1. NbNi2 (Fd-3m): DFT-r2SCAN (remark: without LO-TO splitting) highest zone-center phonon frequency 387 cm⁻¹
2. Sb4SeS (P-1): r2SCAN+rVV10 (remark: without LO-TO splitting) highest zone-center phonon frequency 310 cm⁻¹
3. BaIr$_{2}$Cu (R3m, no. 160): DFT-r2SCAN (remark: without LO-TO splitting) highest zone-center phonon frequency 223 cm⁻¹
4. Hf$_{2}$PbC MAX phase, ε$_{biax}$ = +1.5% in the (0001) plane: PET-MAD-S 1.6 (machine-learned potential) (remark: without LO-TO splitting) highest zone-center phonon frequency 553 cm⁻¹
5. TaNb$_{3}$C$_{2}$P$_{2}$ (P3m1, no. 156): PET-MAD-S 1.6 (machine-learned potential) (remark: without LO-TO splitting) highest zone-center phonon frequency 559 cm⁻¹
6. ZrNb$_{2}$AlC$_{2}$ (P6$_{3}$/mmc, no. 194): PET-OMAD-S (machine-learned potential) (remark: without LO-TO splitting) highest zone-center phonon frequency 599 cm⁻¹
7. HgAl4As4Se (R3m): PET-OMat-S (machine-learned potential) (remark: without LO-TO splitting) highest zone-center phonon frequency 379 cm⁻¹
8. chalcopyrite AgGaSe$_{2}$: DFT-PBEsol (remark: without LO-TO splitting) highest zone-center phonon frequency 236 cm⁻¹ [experiment: highest zone-centre phonon = 252 cm⁻¹ (by infrared spectroscopy)]
9. Zr$_{6}$N$_{2}$O (P$\bar{3}$1m, no. 162): DFT-PBEsol (remark: without LO-TO splitting) highest zone-center phonon frequency 497 cm⁻¹
10. RuPt$_{4}$ (I4/m, no. 87): SevenNet-l3i5 (machine-learned potential) (remark: without LO-TO splitting) highest zone-center phonon frequency 164 cm⁻¹
11. ScAu$_{5}$ (P4/mmm, no. 123): DFT-PBEsol (remark: without LO-TO splitting) highest zone-center phonon frequency 241 cm⁻¹
12. BaMgPtO$_{3}$ (C2/m, no. 12): MACE-MPA-0 (machine-learned potential) (remark: without LO-TO splitting) highest zone-center phonon frequency 555 cm⁻¹
13. Rb$_{4}$HIBr$_{2}$ (P2/m, no. 10): DFT-r2SCAN (remark: without LO-TO splitting) highest zone-center phonon frequency 385 cm⁻¹
14. MoAl (Cmmm, no. 65): DFT-r2SCAN (remark: without LO-TO splitting) highest zone-center phonon frequency 367 cm⁻¹
15. BiInSe$_{3}$ (R3m, no. 160), at p = 3 GPa: r2SCAN+D3(BJ) (remark: without LO-TO splitting) highest zone-center phonon frequency 203 cm⁻¹
16. inverse Heusler Mn2RuSn (F-43m), -1.5% biaxial strain in the (111) plane: SevenNet-l3i5 (machine-learned potential) (remark: without LO-TO splitting) highest zone-center phonon frequency 218 cm⁻¹
17. Ag$_{4}$SnSb (P4/mmm, no. 123): PET-OMat-S (machine-learned potential) (remark: without LO-TO splitting) highest zone-center phonon frequency 138 cm⁻¹
18. Ba$_{2}$AlBiO$_{6}$ (Fm$\bar{3}$m, no. 225): DFT-PBEsol (remark: without LO-TO splitting) highest zone-center phonon frequency 676 cm⁻¹
19. GaAlPAs (R3m), -3% uniaxial strain along [0001], other dimensions held: DFT-HSE06 (remark: without LO-TO splitting) highest zone-center phonon frequency 457 cm⁻¹
20. rhombohedral perovskite LaCuO$_{3}$: PET-OMAD-S (machine-learned potential) (remark: without LO-TO splitting) highest zone-center phonon frequency 531 cm⁻¹
21. SiGe (P3m1), at 3 GPa: DFT-PBEsol (remark: without LO-TO splitting) highest zone-center phonon frequency 420 cm⁻¹ [experiment: Si0.5Ge0.5 (diamond-type random alloy, Fd-3m): highest zone-centre phonon = 490 cm⁻¹ (film, 300 K, Raman scattering)]
22. ordered Sn$_{0.125}$Ge$_{0.625}$Si$_{0.25}$ (Cmm2, no. 35), ε$_{biax}$ = +3% in the (001) plane: PET-OMat-S (machine-learned potential) (remark: without LO-TO splitting) highest zone-center phonon frequency 346 cm⁻¹
23. TiZrTa$_{2}$Si$_{2}$ (I4mm, no. 107): DFT-HSE06 (remark: without LO-TO splitting) highest zone-center phonon frequency 402 cm⁻¹
24. InAl2AsP2 (P3m1): PET-MAD-S 1.6 (machine-learned potential) (remark: without LO-TO splitting) highest zone-center phonon frequency 432 cm⁻¹
25. WMo2S2Se4 (Cm), +2.4% uniaxial strain along [010]: GFN1-xTB (tight binding) (remark: without LO-TO splitting) highest zone-center phonon frequency 376 cm⁻¹
26. Pt2Mo-type VNi$_{2}$, under biaxial strain of -2.4% in the (001) plane, other dimensions fixed: DFT-PBEsol (remark: without LO-TO splitting) highest zone-center phonon frequency 309 cm⁻¹
27. GeSiC (P3m1, no. 156), at p = 9 GPa: DFT-PBEsol (remark: without LO-TO splitting) highest zone-center phonon frequency 747 cm⁻¹
28. Mg$_{2}$TaCu (I4/mmm, no. 139): EAM (force field) (remark: without LO-TO splitting) highest zone-center phonon frequency 326 cm⁻¹
29. BiSF (P6$_{3}$mc, no. 186): DFT-r2SCAN (remark: without LO-TO splitting) highest zone-center phonon frequency 280 cm⁻¹
30. NbCu$_{2}$ (Immm, no. 71): PET-OMat-S (machine-learned potential) (remark: doubtful: it relaxed to a cell whose proportions differ from the given one's by over 8%; without LO-TO splitting) highest zone-center phonon frequency 227 cm⁻¹
31. Mg2NiAg (Fm-3m): DFT-PBEsol (remark: without LO-TO splitting) highest zone-center phonon frequency 283 cm⁻¹
32. LuPtP (P$\bar{6}$m2, no. 187): DFT-HSE06 (remark: without LO-TO splitting) highest zone-center phonon frequency 340 cm⁻¹